Calculated properties

Q: What does GGA-PBEsol give for the (110) surface of ScGaAlN3 (space group I4mm) (6.5 Å film)?
A: The valence band maximum below the vacuum level is 4.2 eV.

Task: estimate the HSE result for N substituting for S in a sheet of WSSe (1 in 12).
Answer: valence band maximum below the vacuum level 5.7 eV

Q: What does HSE06@PBE give for an atomically thin sheet of alpha-GeSe (2 monolayers)?
A: The valence band maximum below the vacuum level is 4.8 eV.
In experiments on GeSe (orthorhombic (GeS-type, Pnma)), the ionisation energy is 5.47 eV (photoemission).

Q: What does PBEsol+D3 give for a (0 1 0)-oriented surface of Ga₂Te₃ (space group Cc) (thickness t = 6.4 Å)?
A: The valence band maximum below the vacuum level is 5.0 eV.

Task: estimate the HSEsol result for the (100) surface of MgCdZn3Se5 (space group Imm2) (8.2 Å film).
Answer: valence band maximum below the vacuum level 6.4 eV

Task: estimate the LDA result for an atomically thin sheet of Sn₂SSe₃ (space group Pc) (2 monolayers) (remark: doubtful).
Answer: valence band maximum below the vacuum level 6.2 eV

Q: What does vdW-DF give for the (110) surface of zinc-blende MgSe (space group F-43m) (8.4 Å film)?
A: The valence band maximum below the vacuum level is 6.1 eV.

Q: What does GGA-PBE give for the (001) surface of diamond cubic Si (space group Fd-3m) (4.1 Å film, hydrogen-capped)?
A: The valence band maximum below the vacuum level is 5.7 eV.

Task: estimate the rVV10 result for the (0001) surface of β-Si3N4 (space group P63/m) (7.3 Å film).
Answer: valence band maximum below the vacuum level 5.9 eV

Q: What does GGA-PBE give for a (112̄0) thin film of GaAlP₂ (approx. thickness: 8 Å, orientation: {110} (parent cubic basis))?
A: The valence band maximum below the vacuum level is 5.6 eV.

Q: What does PBEsol+D3(BJ) give for an atomically thin sheet of AlSe (space group C2/m) (1 ML)?
A: The valence band maximum below the vacuum level is 5.0 eV.

Q: What does HSE give for an atomically thin sheet of Hf₄Se₅S₃?
A: The valence band maximum below the vacuum level is 6.1 eV.